How well do first-principles methods describe Sb10Te3 (R-3m)?

Volume: experiment: 30.84 Å³/atom (293 K, diffraction) | calculated: r2SCAN+D3(BJ) 31.24 Å³/atom; rev-vdW-DF2 31.7 Å³/atom; vdW-DF-C09 31.47 Å³/atom; PBEsol 30.46 Å³/atom; PBE+D3(BJ) 30.4 Å³/atom; PET-OMat-S (machine-learned potential) 32.94 Å³/atom; r2SCAN+D4 31.64 Å³/atom
Lattice constant c: experiment: 75.51 Å (293 K, diffraction) | calculated: PBE+D3(BJ) 73.53 Å; PBEsol 73.63 Å; r2SCAN+D3(BJ) 75.52 Å
Lattice constant a: experiment: 4.289 Å (293 K, diffraction) | calculated: PBEsol 4.316 Å; r2SCAN+D3(BJ) 4.316 Å; PBE+D3(BJ) 4.315 Å